1. Cd3Hg2S2Te3 (Imm2): HSE calculated band gap 0.61 eV
2. TaNi5 (F-43m), uniaxial [111] strain of +2.4%, laterally clamped: HSEsol calculated band gap 0.00 eV
3. TaPd2 (Immm), (100) biaxial strain, ε_∥ = -2.25%, ε_⊥ = 0: GGA-PBEsol calculated band gap 0.00 eV
4. MnFeTe2 (P-4m2): N12-SX calculated band gap 0.00 eV
5. Ga3As2Sb (P31m): PBEsol+D3(BJ) calculated band gap 0.00 eV
6. RbKLi2Se2 (P4mm), (110) biaxial strain, ε = -3%: r²SCAN calculated band gap 3.17 eV
7. Li3InAl2S6 (I-4): DD-r2SCANH calculated band gap 5.16 eV
8. Sr6ZrO8 (Fm-3m), +4.5% [111] uniaxial strain: CAM-B3LYP calculated band gap 8.11 eV
9. GeS2 (Cmc21): rVV10 calculated band gap 0.32 eV; vs measured: GeS2 (phase not stated): band gap 3.4 eV
10. LiO (dilithium peroxide) (P4_2/mnm), +0.8% [100] uniaxial strain: HSE calculated band gap 5.53 eV; vs measured: unstrained LiO (P63/mmc): optical gap 3.0 eV (powder, 295 K, UV/Vis diffuse reflectance)
11. cubic aluminium antimonide, (111) biaxial strain, ε = +2%: r²SCAN calculated band gap 1.18 eV; vs measured: unstrained AlSb (zincblende, F-43m): band gap 1.58 eV (300 K)
12. stannite Cu2CdSiTe4 (I-42m): GGA-PBEsol calculated band gap 0.39 eV
13. Ga3BiSe4Te2 (Cm), lattice fixed to that of BiSb3Se4Te2: r2SCAN0 calculated band gap 1.19 eV
14. ordered Ge2.5Si0.5N4 (F-43m), (111) biaxial strain, ε_∥ = +1.5%, ε_⊥ = 0: rSCAN calculated band gap 2.29 eV
15. Ag2As (P4/nmm): HSE calculated band gap 0.00 eV
16. Co3Ag2Cu (C2/m), lattice fixed to that of Co3Ag2Al: r²SCAN calculated band gap 0.00 eV